Computed values

[vdW-DF-cx] YCo3 (space group R-3m), +2.4% uniaxial strain along [0001]: magnetic moment = 0.81 μB per atom; vs expt.: YCo3 (R-3m): net moment = 0.45 μB/atom (by vibrating-sample magnetometry, on a powder)
[rev-vdW-DF2] ZrHf₃S₅Te₃ (space group P3m1), under biaxial strain of +2.4% in the (0001) plane: density of states within about 0.4 eV of the Fermi level = 0.279 states/eV per atom, energy relative to the unstrained cell = 10.70 meV/atom, mean in-plane stress, positive in tension = 2.833 GPa
[r2SCAN+D3(BJ)] WMoSSe3 (space group P21/m), at 1.5 GPa: lattice constant a = 5.632 Å, lattice constant b = 3.254 Å, lattice constant c = 12.65 Å, density = 7.860 g/cm³, mean distance to the nearest neighbour = 2.458 Å, shortest distance from Mo to its first shell of neighbours = 2.407 Å
[r2SCAN meta-GGA] ScB4N5 (space group I-4) (remark: without LO-TO splitting): highest zone-center phonon = 1031 cm⁻¹
[M05] ordered Sc₀.₅Ga₀.₅N (space group P3̄m1), same cell size and shape as InGaN₂: computed band gap = 2.26 eV
[DFT (PBEsol)] cubic VPbO₃: formation energy = -1.91 eV per atom
[r2SCAN+rVV10] Pt₂ZrS₂Se₄ (space group Cm): computed band gap = 0.84 eV
[MACE-MPA-0 (machine-learned potential)] Al₂In₂SeS₃ (space group C2/m), C2/m ordered phase, 40% dissimilar pairs: formation energy = -0.76 eV per atom
[MACE-MPA-0 (machine-learned potential)] AlFeCu₂O₄ (space group P3̄1m): bulk modulus = 113 GPa
[DFT-LDA] CrB-type niobium monoboride (space group Cmcm), uniaxial [100] strain of -2%: density of states within about 0.2 eV of the Fermi level = 0.244 states/eV per atom, mean Fermi velocity = 6.003 10⁵ m/s
[r2SCAN+D4] C6Al2Cl10N2S4 (space group P-1), +1% uniaxial strain along [001] (remark: doubtful): electron effective mass = 2.21 electron masses
[DFT (PBEsol)] Ga₂CuFe (space group P4/mmm): formation energy = -0.09 eV per atom
[MACE-MPA-0 (machine-learned potential)] Sc2O2Se (space group Immm): lowest optical phonon at the zone centre (negative if imaginary) = 13.23 cm⁻¹
[r2SCAN-L] PbCoRuO₆ (space group P312): density of states within about 0.2 eV of the Fermi level = 0.321 states/eV per atom, spin polarisation near the Fermi level = 73.79 %, largest spin moment on one atom = 0.932 μB
[PET-OMat-S (machine-learned potential)] CuCoVNb₅ (space group Pmm2): volume = 16.1 Å³ per atom
[DFT (PBEsol)] SrP₆ (space group Fddd), external pressure of 4 GPa: volume = 18.3 Å³ per atom
[DFT (PBEsol)] tetragonal tungstia (space group P4/ncc), uniaxial [100] strain of +1.2%: computed band gap = 0.54 eV; vs expt.: WO3 (P21/c): band gap = 2.7 eV (n-type)
[HSE06 hybrid DFT] GaAl₂LuN₄ (space group Cmmm): computed band gap = 3.40 eV
[TASK] TiCaSeO₆ (space group P312): computed smallest direct gap = 3.285 eV
[WC] Ti4IrNi3 (space group R-3m): density of states within about 0.2 eV of the Fermi level = 1.259 states/eV per atom
[SevenNet-0 (machine-learned potential)] AgNi₂S₄ (space group Fd3̄m): longitudinal speed of sound in a polycrystal = 4.969 km/s, transverse speed of sound in a polycrystal = 1.987 km/s, elastic Debye temperature = 260.0 K
[BLYP] Al₁₂Rh₃Ir (space group Imm2), +1.8% [100]/[001] shear strain: density of states within about 0.4 eV of the Fermi level = 0.209 states/eV per atom
[HISS] PbTaY (space group P4/nmm), same cell size and shape as YTaGe: computed band gap = 0.00 eV
[optPBE-vdW] silver indium disulfide (space group Pmn2₁): computed band gap = 0.00 eV; vs expt.: AgInS2 (phase not stated): band gap = 1.9 eV